Task: estimate the HSE06 hybrid DFT result for gahnite (zinc aluminate).
Answer: calculated largest eigenvalue gap in the neighborhood of the Fermi level 6.169 eV and calculated electronic gap between occupied and empty levels 6.169 eV

In experiments on undoped KTa0.5Nb0.5O3 (alloy), the band gap is 3.6 eV.
Q: What does DFT (PBEsol) give for Na substituting for K in K2TaNbO6 in Fm-3m (1 in 8)?
A: The calculated largest eigenvalue gap in the neighborhood of the Fermi level is 1.783 eV and the calculated electronic gap between occupied and empty levels is 1.783 eV.

Task: estimate the rev-vdW-DF2 result for Mo2SeTe3 in Pmm2.
Answer: calculated largest eigenvalue gap in the neighborhood of the Fermi level 0.650 eV and calculated electronic gap between occupied and empty levels 0.650 eV

Task: estimate the GFN1-xTB (tight binding) result for ordered Ge$_{0.2}$Si$_{0.8}$C in P3m1.
Answer: calculated largest eigenvalue gap in the neighborhood of the Fermi level 2.240 eV and calculated electronic gap between occupied and empty levels 2.240 eV

Q: What does DFT (PBE) give for Si2N2O in Cmc21?
A: The calculated largest eigenvalue gap in the neighborhood of the Fermi level is 4.921 eV and the calculated electronic gap between occupied and empty levels is 4.921 eV.

Q: What does HSE06 hybrid DFT give for the neutral v$_{\mathrm{Si}}$ defect (site 3 of 3) in ordered Ge$_{1.5}$Si$_{1.5}$N$_4$ in Pm (28-atom cell) (remark: doubtful)?
A: The calculated largest eigenvalue gap in the neighborhood of the Fermi level is 2.142 eV, the calculated electronic gap between occupied and empty levels is 0.000 eV, the net spin magnetic moment per cell is 2 μ_B and the largest local spin magnetic moment μ$_{spin}$ is 0.689 μ_B.

Task: estimate the HSE06 hybrid DFT result for an ultrathin sheet of PbSiCTe.
Answer: calculated largest eigenvalue gap in the neighborhood of the Fermi level 1.234 eV and calculated electronic gap between occupied and empty levels 1.234 eV

Task: estimate the HSE06@PBE result for the Sn$_{\mathrm{Ge}}$ defect in NaLiGeTeO$_6$ in R3 (1 in 4).
Answer: calculated largest eigenvalue gap in the neighborhood of the Fermi level 4.846 eV and calculated electronic gap between occupied and empty levels 4.846 eV

Task: estimate the r2SCAN+D3(BJ) result for a neutral Sc vacancy (site 2 of 2) in Sc3Y2N5 in I4/mmm (50-atom cell) (remark: doubtful: the moment doesn't fit the electron count, so bands are partly filled on this k-mesh).
Answer: calculated largest eigenvalue gap in the neighborhood of the Fermi level 0.655 eV and calculated electronic gap between occupied and empty levels 0.000 eV

In experiments on undoped ZnS (2H, P63mc), the band gap is 3.91 eV (2 K, gap at Gamma).
Q: What does r2SCAN meta-GGA give for the P$_{\mathrm{S}}$ defect in hexagonal zinc sulfide (1 in 18)?
A: The calculated largest eigenvalue gap in the neighborhood of the Fermi level is 2.569 eV and the calculated electronic gap between occupied and empty levels is 0.000 eV.

Q: What does PBE+D3(BJ) give for the neutral v$_{\mathrm{Se}}$ defect (site 3 of 3) in ordered GaSe$_{0.75}$S$_{0.25}$ in P3m1 (32-atom cell)?
A: The calculated largest eigenvalue gap in the neighborhood of the Fermi level is 0.341 eV and the calculated electronic gap between occupied and empty levels is 0.341 eV.

As measured, undoped PbS0.5Se0.5 (alloy, Fm-3m) has a band gap of 0.33 eV (300 K).
Q: What does HSE06 hybrid DFT give for Sn substituting for Pb (next to 2 S and 4 Se) in Pb2SSe in P4mm (1 in 16)?
A: The calculated largest eigenvalue gap in the neighborhood of the Fermi level is 0.317 eV and the calculated electronic gap between occupied and empty levels is 0.317 eV.